HSE predicts that reidite (ZrSiO4) [I41/a] has a ΔH_f of -3.21 eV atom⁻¹. Experiment gives ZrSiO4 (I41/amd) a formation enthalpy of -2024 kJ/mol (298 K, NIST-JANAF thermochemical tables).
Boltzmann equation in r2SCAN+rVV10 gives ordered ZnTe0.75Se0.25 [P-43m] (temperature: 300, grain: 50) a κ_l,avg (300 K, phonon BTE, r2SCAN) of 13.15 W m⁻¹ K⁻¹, a smallest eigenvalue of the κ_L tensor at 300 K (r2SCAN-BTE) of 13.15 W m⁻¹ K⁻¹, a lattice thermal conductivity anisotropy ratio κ_max/κ_min at 300 K (BTE, r2SCAN) of 1.00, an average phonon broadening relative to mode frequency at 300 K from the BTE with the r2SCAN functional of 1.03 %, a Wigner coherence term as a fraction of the total lattice thermal conductivity at 300 K (r2SCAN, Boltzmann transport) of 1.67 % and a mean phonon thermal conductivity κ_ph at 300 K and 50 nm grain size calculated using r2SCAN with van der Waals corrections of 4.3 W m⁻¹ K⁻¹.
r2SCAN+rVV10 gives Lu4Zr3O12 [P-1] a ΔH_f of -3.88 eV atom⁻¹.
r²SCAN gives spinel Rh2CoO4 a net magnetization of 0.00 μB/atom.